Computed values

DFT-PBEsol predicts that rock-salt GeC [Fm-3m] has a volume of 10.2 Å³ per atom.
WC gives InAg2BS4 [I-4] (+1% biaxial strain in the (001) plane) a volume of 19.7 Å³ per atom.
HSEsol gives ordered Mg0.25Cd0.75S [P3m1] (-1.5% uniaxial strain along [0001]) a volume of 23.9 Å³ per atom.
As measured, LaTaO4 (Cmc21) has a volume of 13.61 Å³/atom (diffraction). DFT-r2SCAN predicts that lanthanum tantalate [I4_1/a] has a volume of 14.1 Å³ per atom.
OFR2 gives In2Au2MgNa [P-3m1] a volume of 20.3 Å³ per atom.
AM05 predicts that Mo2V3 [R-3m] (at 6 GPa) has a volume of 13.5 Å³ per atom.
DFT-r2SCAN predicts that Na2BeGeS4 [I-4] has a volume of 20.7 Å³ per atom.
DFT (LDA) gives MgSbO2F [P2_1/m] (-1% uniaxial strain along [001]) a volume of 12.7 Å³ per atom.
DFT-PBEsol predicts that Sn2Ag [C2/m] has a volume of 23.0 Å³ per atom.
SevenNet-l3i5 (machine-learned potential) gives Zr2TiGa [P4/mmm] a volume of 19.5 Å³ per atom.
TM gives W2NbTa3C3 [P3m1] a volume of 13.3 Å³ per atom.
DFT-r2SCAN gives CsLiGa2S4 [I-4] a volume of 25.3 Å³ per atom.
SG4 predicts that Hg3Cd3Se2Te4 [C222] has a volume of 32.4 Å³ per atom.
DFT-PBEsol predicts that PtCaAs [P-6m2] has a volume of 20.8 Å³ per atom.
DFT-PBEsol predicts that AlCo2Ta [P4/mmm] has a volume of 12.5 Å³ per atom.
DFT-HSE06 predicts that Al2W [Cmcm] (at 3 GPa) has a volume of 14.7 Å³ per atom.